{"compound": "Mg3TiNi4", "space_group": "P4/mmm", "method": "DFT (r2SCAN)", "volume [Å³/atom]": 13.8}
{"compound": "orthorhombic Hg₂MgS₃", "space_group": "#36", "method": "DFT (r2SCAN)", "volume [Å³/atom]": 24.8}
{"compound": "Cu2Au6In", "space_group": "Immm", "method": "SOGGA", "volume [Å³/atom]": 16.0}
{"compound": "monoclinic RuTiScLiO₆", "space_group": "#4", "method": "DFT (r2SCAN)", "volume [Å³/atom]": 10.2}
{"compound": "tetragonal Cu₂Fe₄ScZr₅", "space_group": "#139", "method": "SevenNet-0 (machine-learned potential)", "volume [Å³/atom]": 16.4}
{"compound": "monoclinic Ni₆Si₇Ge", "space_group": "#6", "method": "PET-OMat-S (machine-learned potential)", "volume [Å³/atom]": 13.2}
{"compound": "Zn3SSeTe", "space_group": "Imm2", "method": "r2SCAN+D3(BJ)", "volume [Å³/atom]": 23.1}
{"compound": "L12 GaFe₃", "experiment": "volume 12.45 Å³/atom (diffraction)", "method": "HSE03", "volume [Å³/atom]": 13.0}
{"compound": "orthorhombic La₂Se₃S", "space_group": "#44", "method": "N12", "volume [Å³/atom]": 28.0}
{"compound": "monoclinic KGeF₃", "space_group": "#11", "method": "hybrid DFT (HSE06)", "volume [Å³/atom]": 19.7}
{"compound": "Ta2Ni4AlGe5", "space_group": "I4/mmm", "method": "HSEsol", "volume [Å³/atom]": 13.3}
{"compound": "bcc Fe", "space_group": "Im-3m", "experiment": "volume 11.78 Å³/atom (diffraction)", "method": "DFT-PBEsol", "volume [Å³/atom]": 10.8}
{"compound": "rhombohedral AuCa₂O₂Cl", "space_group": "#166", "method": "r2SCAN+D3(BJ)", "volume [Å³/atom]": 18.6}
{"compound": "Si2CGe", "space_group": "Fmm2", "method": "DFT (r2SCAN)", "volume [Å³/atom]": 16.4}
{"compound": "tetragonal Ge₅C₃", "space_group": "#121", "method": "rev-vdW-DF2", "volume [Å³/atom]": 14.8}
{"compound": "monoclinic aluminum oxide (Al₂O₃)", "space_group": "#15", "experiment": "Al2O3 (R-3c): volume 8.50 Å³/atom (diffraction)", "method": "DFT (LDA)", "volume [Å³/atom]": 11.3}
{"compound": "tetragonal PdCo₃Fe₃", "space_group": "#107", "method": "PET-OMat-S (machine-learned potential)", "volume [Å³/atom]": 12.1}
{"compound": "PbSnS2", "space_group": "P4/mmm", "method": "MS1", "volume [Å³/atom]": 25.8}
{"compound": "hexagonal Al₃Cu₃Ni₂", "space_group": "#189", "method": "DFT (r2SCAN)", "volume [Å³/atom]": 12.3}
{"compound": "trigonal Al₆Cu₂AgNi", "space_group": "#156", "method": "PET-OMat-S (machine-learned potential)", "volume [Å³/atom]": 15.3}
{"compound": "monoclinic SnGe₂Se₆", "space_group": "#15", "method": "DFT (r2SCAN)", "volume [Å³/atom]": 29.2}
{"compound": "triclinic Hg₂Cd₃STe₄", "space_group": "#1", "method": "Stillinger-Weber (force field)", "volume [Å³/atom]": 31.9}
{"compound": "TaAsSe", "space_group": "Immm", "method": "TM", "volume [Å³/atom]": 18.5}
{"compound": "CuIn3", "space_group": "P21/m", "method": "DFT-PBEsol", "volume [Å³/atom]": 21.1}